| compound | symmetry | case | method | remark | highest Γ-point phonon frequency [cm^-1] | observed |
|---|---|---|---|---|---|---|
| CaClI | C2/m, no. 12 | at a pressure of 1 GPa | PBEsol+D3 | without LO-TO splitting | 254 | - |
| SiGe | Pmma | - | r2SCAN | without LO-TO splitting | 487 | Si0.5Ge0.5 (diamond-type random alloy, Fd-3m): highest zone-centre phonon = 490 cm⁻¹ (film, 300 K, Raman scattering) |
| Cd2ZnS2Te | P3m1, no. 156 | - | r2SCAN | without LO-TO splitting | 297 | - |
| In2TaNbO8 | P2, no. 3 | - | PBEsol | without LO-TO splitting | 796 | - |
| YBr2Cl | P1 | - | rVV10 | without LO-TO splitting | 256 | - |
| MnPb2 | I4/mcm, no. 140 | +4.5% [110]/[001] shear strain | MACE-MPA-0 (machine-learned potential) | without LO-TO splitting | 114 | - |
| WNbCSn | P-6m2, no. 187 | - | PET-MAD-S 1.6 (machine-learned potential) | without LO-TO splitting | 592 | - |
| Mg4CuGa | I422, no. 97 | (100) in-plane biaxial strain of +3%, no out-of-plane cell relaxation | PET-MAD-S 1.6 (machine-learned potential) | without LO-TO splitting | 248 | - |
| InSb | Cmcm | +3.6% biaxial strain in the (010) plane | SevenNet-0 (machine-learned potential) | doubtful; without LO-TO splitting | 129 | unstrained InSb (zinc blende, F-43m): highest zone-centre phonon = 180 cm⁻¹ (Raman spectroscopy) |
| CdO | P3m1 | - | r2SCAN | without LO-TO splitting | 465 | CdO (rocksalt, Fm-3m): highest zone-centre phonon = 262 cm⁻¹ (infrared measurements) |
| rhombohedral potassium niobium oxide | - | biaxial ε∥ = +1.6%, (11-20) plane | PBEsol | without LO-TO splitting | 582 | unstrained KNbO3 (R3m): highest zone-centre phonon = 600 cm⁻¹ (A1(TO) frequency) |
| MgAg2GeO4 | I-4, no. 82 | - | PBEsol | without LO-TO splitting | 737 | - |
| ScZrN | P-6m2, no. 187 | - | PET-OMAD-S (machine-learned potential) | without LO-TO splitting | 583 | - |
| pyrophanite (TiMnO3) | - | - | MACE-MPA-0 (machine-learned potential) | not the ground state; without LO-TO splitting | 643 | highest zone-centre phonon = 684 cm⁻¹ (ilmenite, ceramic, 300 K, Raman spectroscopy) |
| zinc metatitanate | Cmc21, no. 36 | - | r2SCAN | without LO-TO splitting | 775 | - |
| Cd2Zn3S3Se2 | Imm2, no. 44 | biaxial ε∥ = +2%, (010) plane | r2SCAN | without LO-TO splitting | 302 | - |
| YCoH6 | R-3m, no. 166 | - | r2SCAN | without LO-TO splitting | 2052 | - |
| Ba2AuO3 | Immm, no. 71 | - | LDA | without LO-TO splitting | 499 | - |
| FrAu2CuSe2 | C2/m, no. 12 | +1% axial strain in the [010] direction | r2SCAN | without LO-TO splitting | 301 | - |
| YZn | Cmcm, no. 63 | constrained to the YAl lattice | HSE06 | doubtful: it relaxed to a cell whose proportions differ from the given one's by over 8%; without LO-TO splitting | 167 | - |
| Ba4GeS5 | I4, no. 79 | - | PBEsol | without LO-TO splitting | 284 | - |
| CaZnO2 | P-4m2 | - | PBEsol | without LO-TO splitting | 481 | - |
| indium(I) selenide | P-3m1, no. 164 | biaxial ε∥ = -1%, (11-20) plane | HSEsol | without LO-TO splitting | 134 | - |
| MgHfPtZn | F-43m, no. 216 | - | PBEsol | without LO-TO splitting | 274 | - |
| WCo2Ni | P4/mmm, no. 123 | constrained to the TiCo2Ni lattice | MACE-MPA-0 (machine-learned potential) | without LO-TO splitting | 250 | - |
| MgCdZnSe3 | R3m | on the lattice of MgCdZnS3 | PBEsol | without LO-TO splitting | 361 | - |
| Cu2Al7 | P-31m, no. 162 | - | PBEsol | without LO-TO splitting | 372 | - |
| InGa2AlSb4 | P-42m, no. 111 | - | PBEsol | without LO-TO splitting | 306 | - |
| InGa3AsSb3 | P3m1, no. 156 | constrained to the InGa3PSb3 lattice | PET-MAD-S 1.6 (machine-learned potential) | without LO-TO splitting | 257 | - |
| tiemannite (mercuric selenide) | - | - | LDA | without LO-TO splitting | 137 | highest zone-centre phonon = 132 cm⁻¹ (far-infrared reflectivity) |
| aluminum monotelluride | R3m, no. 160 | - | r²SCAN+D3(BJ) | without LO-TO splitting | 441 | - |
| PbSnSe2 | P4/mmm, no. 123 | biaxial ε∥ = -1.6%, (001) plane | BEEF-vdW | without LO-TO splitting | 83 | - |